Calculated properties

monoclinic Ga5AlNP5 in Cm; r2SCAN0; calculated energy gap 1.3 eV
trigonal MoRuIrO6 (molybdenum ruthenium iridium oxide) in P3m1, under biaxial strain of -0.5% in the (0001) plane; revTPSS; calculated energy gap 0.0 eV
tetragonal Cs2KRbS2 (cesium potassium rubidium sulfide) in P-4m2; HSE06; calculated energy gap 2.8 eV
monoclinic Sc3In3Ga2N8 (scandium indium gallium nitride) in P2/m, under biaxial strain of +1.2% in the (010) plane; DD-r2SCANH; calculated energy gap 2.3 eV
monoclinic CsKPdI2Cl2 in P2/m; HSE06; calculated energy gap 2.2 eV
Rb2TiCl2I4 in C2/m; PBEsol; calculated energy gap 0.9 eV
rhombohedral Cu3TaS3Se in R3m, with the lattice vectors of Cu3VS3Se; TASK; calculated energy gap 2.2 eV
trigonal Ag3PO4 (silver phosphate) in P-3m1, ε_[11-20] = +1%, uniaxial; HSE06; calculated energy gap 1.7 eV
trigonal ordered Zr0.5Ti0.5S2 in P-3m1, -2.25% biaxial strain in (0001), no Poisson relaxation; rev-vdW-DF2 (remark: doubtful: the gap is so narrow that the bands may be crossed or inverted); calculated energy gap 0.0 eV
trigonal ordered Ga0.25Al0.75N in P3m1; GW (G₀W₀@LDA); calculated energy gap 4.9 eV [expt.: Ga0.25Al0.75N (alloy, wurtzite, P63mc): band gap = 5.25 eV (film, 300 K, deep-UV photoluminescence)]
3R-molybdenum diselenide, ε_[1-100] = +1.5%, uniaxial; r2SCAN+D3(BJ); calculated energy gap 1.0 eV [expt.: MoSe2 (3-layer polytype, R3m): optical gap = 1.4 eV (nanostructure, 2 layers, 4 K, photoluminescence)]
orthorhombic Cd3SSeTe in Imm2; PBEsol; calculated energy gap 0.4 eV